Computed values

With HSE, we obtain for YSc2In3S6 (C2/m) a calculated energy band gap of 1.09 eV. With WC, we obtain for Hf5Mo (Cmmm) (on the lattice of Ta5Mo) an electronic density of states near the Fermi level (within about 0.2 eV) of 1.143 states/eV per atom. With r²SCAN, we obtain for K2Se4TlV (I-42m) (+2% uniaxial strain along [001]) a lowest zone-centre optic mode frequency (negative when imaginary) of 41.64 cm-1. With GGA-PBEsol, we obtain for Li3PSe4 (Pmn21) (at 1.5 GPa) a static ε_r of 7.4. With r²SCAN, we obtain for As4Ge2HgMg (I-4) an electron effective mass of 0.03 m0. With GGA-PBEsol, we obtain for V3Zn (P4/mmm) an electronic density of states near the Fermi level (within about 0.2 eV) of 0.936 states/eV per atom, an average Fermi velocity of 2.663 10⁵ m/s, a G_Hill of 56.81 GPa, a Hill-averaged Young's modulus of 153.6 GPa, an elastic constant C11 of 256.6 GPa and an elastic constant C12 of 146.6 GPa. Calculations on Cl4CsGeRb (I4mm) with GGA-PBEsol yield a hole eff. mass (directional harmonic avg.) of 0.189 m0, a G_Hill of 9.09 GPa, a Hill-averaged Young's modulus of 23.84 GPa, an elastic constant C11 of 47.55 GPa, an elastic constant C12 of 6.92 GPa and an elastic constant C13 of 10.27 GPa. Calculations on LaO6SrTi2 (I-42m) with r²SCAN yield a volume of 12.0 Å^3/atom. With GGA-PBEsol, we obtain for sodium zinc arsenate (I-4) (-1% uniaxial strain along [100]) a volume of 14.4 Å^3/atom. Calculations on BiHfLaO6 (P312) with r²SCAN yield a lowest zone-centre optic mode frequency (negative when imaginary) of 76.36 cm-1. Calculations on Br6STl2 (Fm-3m) with HSE yield a formation energy per atom of -0.41 eV atom⁻¹. Calculations on CuNbNiTa (P4mm) with HISS+SOC yield a calculated energy band gap of 0.00 eV. Calculations on Al4CaNi2Sc (Amm2) with r²SCAN-L yield an electronic density of states near the Fermi level (within about 0.2 eV) of 0.505 states/eV per atom. Calculations on AlIn6P7 (I-4m2) with r²SCAN yield a volume of 24.9 Å^3/atom. Calculations on Au2NbZn3 (P4/mmm) with HSE12s yield an electronic density of states near the Fermi level (within about 0.2 eV) of 0.334 states/eV per atom. With HSE, we obtain for CaO2Zn (P4/mmm) (remark: without LO-TO splitting) a highest phonon wavenumber at q = 0 (without LO–TO splitting) of 569 cm-1. With BEEF-vdW, we obtain for V2ZnZr3 (P4/mmm) (on the lattice of Zr3Ti2Zn) an electronic density of states near the Fermi level (within about 0.2 eV) of 1.684 states/eV per atom. Calculations on Cl3InK (R3) (-1% biaxial strain in the (0001) plane) with AK13 yield a mean electronic dielectric constant ε_∞ of 2.735 and a polarization-averaged long-wavelength refractive index of 1.654. Calculations on HfNTa (P3m1) with GGA-PBEsol yield a formation energy per atom of -1.19 eV atom⁻¹. Calculations on ScPd6Sb (P4/mmm) with PET-OMAD-S (machine-learned potential) yield a lowest zone-centre optic mode frequency (negative when imaginary) of 59.98 cm-1. Calculations on AgCoTe4 (P2/m) (at 1.5 GPa) with r²SCAN yield an electronic density of states near the Fermi level (within about 0.2 eV) of 0.424 states/eV per atom. With PET-OMAD-S (machine-learned potential), we obtain for Al8Cu3Ir (P422) (remark: doubtful: the cell and its end members may not have kept one structure) a formation energy referenced to the I4/mcm phases of Al2Cu and Al2Ir of 2.244 meV/atom. Calculations on Al2LiNbO6 (R3) with r²SCAN+D3(BJ)-ATM (remark: doubtful: it includes the strain energy of another functional's geometry) yield a formation energy per atom of -2.99 eV atom⁻¹. With r²SCAN+D3(BJ)-ATM, we obtain for InAlO3 (R-3) an electron effective mass of 0.30 m0. With r²SCAN, we obtain for Hg3Cd2Se5 (R3m) a volume of 29.3 Å^3/atom. In experiments on SiS2 (bulk chain structure of edge-sharing tetrahedra, Ibam), the highest zone-centre phonon is 630 cm⁻¹ (Raman). With PET-OMAD-S (machine-learned potential), we obtain for SiS2 (P3221) (remark: without LO-TO splitting) a highest phonon wavenumber at q = 0 (without LO–TO splitting) of 537 cm-1. With PET-OMAD-S (machine-learned potential), we obtain for AsGa2In3Sb4 (R3m) an elastic constant C44 of 19.30 GPa, a Poisson's ratio (Hill) of 0.289, an empirically estimated Vickers hardness of 3.279 GPa, a polycrystalline P-wave velocity of 3.605 km/s, a transverse acoustic velocity v_T in polycrystalline form of 1.964 km/s and a θ_D from elastic constants of 208.0 K. Calculations on AlAuHf (F-43m) with HSEsol yield a calculated min. direct gap of 1.117 eV. With LDA, we obtain for Cd4SSe4Zn (Imm2) a volume of 25.6 Å^3/atom. Calculations on BrIIn2Te2 (Cm) with r²SCAN+D3(BJ) yield a calculated min. direct gap of 1.466 eV. With optB86b-vdW, we obtain for MgPd5Se (P4/mmm) a formation energy per atom of -0.40 eV atom⁻¹. Calculations on AlAs3In5P3 (P3m1) with GGA-PBEsol yield a formation energy per atom of -0.23 eV atom⁻¹.